DFT results

Formula  Symmetry  Case  Functional  Result  observed
C40 CrSi2  P6222  -1% biaxial strain in the (0001) plane  r2SCAN  mean atomic volume 11.4 A^3/atom  unstrained CrSi2 (P6422): volume = 12.02 Å³/atom (diffraction)
MgNaAsO4  I-4  -  r2SCAN  calculated band gap 4.60 eV  -
CuAlTi2  P4/mmm  lattice fixed to that of Ti2AlAg  LDA  calculated band gap 0.00 eV  -
MgCa2Te3  P-3m1  -  r2SCAN  formation energy -1.60 eV per atom  -